Simulation summary

When Sc2InAlO6 (space group P-6m2, No. 187) is calculated with r2SCAN, the volume per atom is 11.7 Å3/atom.
When Fe7Ni (space group C2/m, No. 12) (uniaxially strained by +0.8% along [100]) is calculated with PBE, the volume per atom is 11.7 Å3/atom.
Experiment gives unstrained AlSb (F-43m) a volume of 28.86 Å³/atom (diffraction). When AlSb (space group F-43m, No. 216) (ε_biax = -1.5% in the (001) plane) is calculated with LDA, the volume per atom is 28.4 Å3/atom.
We ran PBE on TaSbO5 (space group Pm, No. 6) (uniaxially strained by +2.4% along [010]) and found that its volume per atom is 14.4 Å3/atom.
We ran LDA on Re2SSeTe2 (space group P3m1, No. 156) and found that its volume per atom is 20.1 Å3/atom.
When Be4Se3S (space group P-43m, No. 215) (ε_biax = -3% in the (111) plane) is calculated with PBE, the volume per atom is 15.8 Å3/atom.
As measured, Hg (P21/c) has a volume of 45.13 Å³/atom (diffraction). When Hg (space group P6/mmm, No. 191) is calculated with MACE-MPA-0 (machine-learned potential), the volume per atom is 30.1 Å3/atom.
We ran WC on InAl2Sb3 (space group P3m1, No. 156) and found that its volume per atom is 30.9 Å3/atom.
We ran r2SCAN on NbP (space group Fm-3m, No. 225) and found that its volume per atom is 16.3 Å3/atom.
When Sn2Ge3Si3 (space group Pm, No. 6) (ε_biax = -2.4% in the (001) plane) is calculated with GFN1-xTB (tight binding) (remark: doubtful: this method may have relaxed the cell to another structure than the given one), the volume per atom is 24.1 Å3/atom.
In experiments on MgTiO3 (R-3), the volume is 10.25 Å³/atom (diffraction). We ran PBE+D3(BJ) on MgTiO3 (space group P4mm, No. 99) and found that its volume per atom is 12.5 Å3/atom.
We ran optB88-vdW on GeTaCSn (space group Pmm2) and found that its volume per atom is 20.4 Å3/atom.
When Co2CuAl2 (space group R-3m, No. 166) is calculated with PET-OMat-S (machine-learned potential), the volume per atom is 12.7 Å3/atom.
We ran LDA on SI (space group Aea2, No. 41) (remark: doubtful: it relaxed to a cell whose proportions differ from the given one's by over 8%) and found that its volume per atom is 28.4 Å3/atom.
When Nb3V3S8 (space group Pm) (+1.2% biaxial strain in the (100) plane) is calculated with PBEsol, the volume per atom is 17.7 Å3/atom.
We ran PET-MAD-S 1.6+D3(BJ) (machine-learned potential) on Ge5SiN8 (space group R-3m, No. 166) and found that its volume per atom is 9.5 Å3/atom.